DFT results

Crystal & Space group & Case & Theory & Remark & Result & experimental value \\
\hline
rock-salt columbium carbide & - & - & GGA-PBEsol & without LO-TO splitting & highest optical phonon frequency at Γ 542 1/cm & zone-centre TO phonon = 17 THz, or 567 cm⁻¹ (zone-centre optical mode, TO and LO not distinguished) \\
Cd$_{2}$Hg$_{2}$S$_{2}$TeSe & P4/mmm & - & HSE & - & near-Fermi-level density of states (DOS, window half-width ≈ 0.2 eV) 0.186 states/eV per atom & - \\
CrNi$_{4}$Se$_{8}$ & F$\bar{4}$3m & - & HSE & not the ground state; doubtful: the cells may be in different spin or electronic states, so their differences needn't come from the stated change & atomic volume 20.4 Å3/atom & - \\
Pd$_{18}$Re$_{2}$MgLi$_{3}$ & I4mm & - & r²SCAN & - & near-Fermi-level density of states (DOS, window half-width ≈ 0.4 eV) 0.901 states/eV per atom & - \\
PdTa & P4/nmm & +1% uniaxial strain along [100] & PET-OMat-S (machine-learned potential) & - & atomic volume 16.7 Å3/atom & - \\
GeTeS$_{4}$ & P2/m & - & LDA & - & near-Fermi-level density of states (DOS, window half-width ≈ 0.2 eV) 0.126 states/eV per atom & - \\
Al$_{8}$PAs$_{4}$Sb$_{3}$ & R3m & - & PET-MAD-S 1.6 (machine-learned potential) & - & VRH shear modulus G 34.95 GPa; E$_{Hill}$ 88.07 GPa; c$_{11}$ 111.4 GPa; c$_{12}$ 37.78 GPa; c$_{13}$ 31.13 GPa; c$_{33}$ 127.5 GPa & - \\
CuRhMg$_{2}$O$_{6}$ & R3 & - & r²SCAN & - & calculated density 5.207 g/cm^3; average nearest-neighbor distance 1.950 angstrom; cell parameter a 5.057 angstrom; unit-cell parameter c 13.44 angstrom; average of the 6 shortest interatomic distances from the Rh site 1.969 angstrom & - \\
double perovskite YbNaCs$_{2}$Cl$_{6}$ & - & +1.2% biaxial strain in the (001) plane & SOGGA11-X & 4f levels left out & calculated E$_{g}$ (direct) 8.300 eV & - \\
ZnTiN2 & Pna21 & - & r²SCAN & - & m$_{e}$* 0.96 m_0 & - \\
CuSO4 & I-4 & - & GGA-PBEsol & - & atomic volume 13.0 Å3/atom & CuSO4 (Pnma): volume = 11.30 Å³/atom (diffraction) \\
Ir$_{4}$MnMo$_{3}$ & Cmmm & - & optPBE-vdW & - & calculated band gap 0.00 eV & - \\
antimony selenide bromide & P6$_{3}$mc & - & r2SCAN+D4 & - & atomic volume 30.2 Å3/atom & - \\
NaGeBiTe3 & P3m1 & -1% uniaxial strain along [0001] & SCAN & - & m$_{e}$* 0.19 m_0 & - \\
Al$_{4}$CuNi & P3m1 & - & GGA-PBEsol & - & reflectivity R(λ = 589 nm) 74.52 %; index of refraction n for 589 nm light 2.337; absorption index k at 589 nm 5.055; index of refraction n for 193 nm light 0.583; absorption index k at 193 nm 2.196 & - \\
CoOsBa$_{2}$O$_{6}$ & Fm$\bar{3}$m & - & WC & not the ground state; doubtful: it includes the strain energy of another functional's geometry & ΔE$_{f}$ -1.87 eV/atom & - \\
VMnCsF$_{6}$ & P312 & - & MACE-MPA-0 (machine-learned potential) & - & VRH shear modulus G 7.09 GPa; E$_{Hill}$ 18.66 GPa; c$_{11}$ 63.48 GPa; c$_{12}$ 37.04 GPa; c$_{13}$ 3.05 GPa; c$_{33}$ 9.70 GPa & - \\
Sc$_{2}$SeTe$_{2}$ & R$\bar{3}$m & +2.4% biaxial strain in the (0001) plane & sX-LDA & - & calculated E$_{g}$ (direct) 1.517 eV & - \\
PdCo3GeSi3 & R3 & at 10 GPa & HSE & - & calculated band gap 0.00 eV & - \\
NaCs$_{2}$SbO$_{4}$ & I$\bar{4}$ & at 2 GPa & r²SCAN & - & calculated E$_{g}$ (direct) 3.548 eV & - \\
Ge4SOTe2 & Fmm2 & - & revTPSS & doubtful: it includes the strain energy of another functional's geometry & ΔE$_{f}$ -0.24 eV/atom & - \\
WNb$_{2}$Si$_{3}$C$_{6}$ & P3m1 & +2% uniaxial strain along [1-100], other dimensions held & GGA-PBEsol & - & near-Fermi-level density of states (DOS, window half-width ≈ 0.4 eV) 0.284 states/eV per atom; strain energy E$_{s}$ 5.014 meV atom⁻¹; uniaxial stress σ (positive in tension) 6.849 GPa & - \\
InMnSrP & P4/nmm & - & PET-OMat-S (machine-learned potential) & - & lowest Γ-point phonon frequency excluding acoustic modes (imaginary reported as negative) -27.68 1/cm & - \\
SbGa$_{3}$P$_{4}$ & P3m1 & - & HSE & - & calculated band gap 0.00 eV & - \\
Ag$_{5}$V & P2/m & at 6 GPa & r²SCAN & - & magnetic moment per atom 0.00 μ_B/atom & - \\
barium manganese tungstate & I4/mmm & - & GGA-PBEsol & not the ground state & calculated density 7.503 g/cm^3; average nearest-neighbor distance 2.142 angstrom; cell parameter a 5.745 angstrom; unit-cell parameter c 8.173 angstrom; average of the 8 shortest interatomic distances from the Ba site 2.879 angstrom & - \\
BaZrO3 & I4/mcm & +2.25% shear strain between [100] and [001] & WC & doubtful & directionally averaged hole effective mass (harmonic mean) 1.555 m_0 & - \\
Ni$_{2}$PtCu$_{5}$ & I4/mmm & - & HSE & - & calculated band gap 0.00 eV & - \\
BiLu$_{2}$O$_{2}$ & I4/mmm & - & HSE & - & calculated band gap 0.00 eV & band gap = 0 eV (ThCr2Si2 type, a metal, no gap) \\
PbPd$_{2}$Dy & Fm$\bar{3}$m & - & HISS & - & magnetic moment per atom 1.25 μ_B/atom & - \\
BiSbSe$_{3}$ & Cm & - & MS1 & doubtful: it includes the strain energy of another functional's geometry & E − E(P21/m ordering) -1.612 meV atom⁻¹ & - \\
Ba2LaTaO6 & R-3 & -1.5% biaxial strain in the (11-20) plane & AM05 & doubtful: the cells may differ in a second way, such as a distortion that only some of them made, so their differences needn't come from the stated change & calculated band gap 3.56 eV & - \\